## LiCaBiCl6 (P-31c)
r2SCAN shifted to the HSE06 gap + spin-orbit coupling results
RI (long-wavelength limit): 1.94
high-frequency dielectric constant ε∞: 3.77
real part of the complex refractive index at 589 nm: 2.02
optical birefringence (λ → ∞): 0.041
birefringence Δn at 589 nm: 0.044
Abbe no.: 16

## CH7F5N6O2S (P-1)
r2SCAN+rVV10 results
2p orbital population per C atom (occupied states): 1.8
centre of gravity of the occupied C 2p states with respect to the top of the valence band: -6.05 eV
1s orbital population per H atom (occupied states): 0.5
centre of gravity of the occupied H 1s states with respect to the top of the valence band: -7.31 eV
2p orbital population per O atom (occupied states): 4.5
centre of gravity of the occupied O 2p states with respect to the top of the valence band: -2.93 eV

## CrSbTe3 (Pnma)
r2SCAN+rVV10 results
bulk modulus B: 33 GPa

## KLiI2 (Cmcm)
HSE06 results
calculated bandgap: 4.89 eV

## La2Ag3In4Al (P-4m2)
r2SCAN results
spectral extent of optical hyperbolicity: 0.00 eV
average interband dielectric loss factor ε″ over the 800–2500 nm band: 29

## blödite (Na2Mg(SO4)2·4H2O)
r2SCAN results
mean atomic volume: 9.8 Å³ per atom
expt.: volume = 9.98 Å³/atom (diffraction)

## Nb6VMo (I4/mmm)
r2SCAN results
electronic DOS at the Fermi energy: 1.11 per eV per atom

## Sr2CuO2Cl (R-3m)
r2SCAN results
conduction-band effective mass parallel to the ab plane: 0.90 m_e
electron effective mass along the c axis: 0.95 m_e

## GaGeS3 (C2/m)
r2SCAN+rVV10 results
hole eff. mass (b direction): 0.65 m_e
hole effective mass along the a axis: 0.67 m_e
effective mass of holes along c*: 2.1 m_e

## MgSO3·6H2O (R3)
r2SCAN+rVV10 results
conduction-band effective mass parallel to the ab plane: 0.81 m_e
electron effective mass along the c axis: 1.2 m_e

## KNaI2 (R-3m)
r2SCAN+rVV10 results
electron effective mass m*: 0.31 m_e

## Zr3Ni12In (P4/mmm)
r2SCAN results
second-order elastic constant C11: 268 GPa
second-order elastic constant C12: 139 GPa
second-order elastic constant C13: 144 GPa
second-order elastic constant C33: 263 GPa
second-order elastic constant C44: 108 GPa
second-order elastic constant C66: 105 GPa

## C15H13ClN2O3 (P-1)
r2SCAN+rVV10 results
2p orbital population per N atom (occupied states): 3.3
centre of gravity of the occupied N 2p states with respect to the top of the valence band: -5.52 eV
3p orbital population per Cl atom (occupied states): 5.0
centre of gravity of the occupied Cl 3p states with respect to the top of the valence band: -3.73 eV

## Ca2Rh4Ge3Sb (P-4m2)
r2SCAN results
shear modulus: 37.6 GPa
tensile modulus: 102 GPa
Poisson's ratio ν: 0.36
calculated density: 7.41 g/cm³
K: 122 GPa
universal anisotropy index A^U: 0.14

## BaCuIn4 (Cmcm)
r2SCAN results
mean atomic volume: 25.7 Å³ per atom

## C12H14Cl2N2OS (P-1)
r2SCAN+rVV10 results
mean net atomic charge of C from Bader analysis: 0.24 e
mean net atomic charge of H from Bader analysis: 0.11 e
mean net atomic charge of O from Bader analysis: -1.22 e
mean net atomic charge of N from Bader analysis: -1.32 e
mean net atomic charge of S from Bader analysis: -0.01 e
mean net atomic charge of Cl from Bader analysis: -0.23 e